DFT results

r²SCAN predicts that Mg<sub>2</sub>NiGaO<sub>6</sub> (R3, No. 146) (-0.5% (0001) biaxial strain) has an average volume per atom of 9 Å^3/atom.
r²SCAN predicts that In<sub>2</sub>O<sub>3</sub> (indium oxide) (C2/m, No. 12) (+3% (001) biaxial strain) has an average volume per atom of 13 Å^3/atom. Measurements on unstrained In2O3 (R-3c) find a volume of 12.61 Å³/atom (diffraction).
GGA-PBEsol gives Sc<sub>2</sub>GeO<sub>5</sub> (C2/c, No. 15) (-1% [010] uniaxial strain) an average volume per atom of 13 Å^3/atom. When unstrained Sc2GeO5 (C2/c) is measured, the volume is 12.69 Å³/atom (diffraction).
r²SCAN predicts that Mg2Pb3S3Se2 (Imm2) (-1% biaxial strain in the (001) plane) has an average volume per atom of 24 Å^3/atom.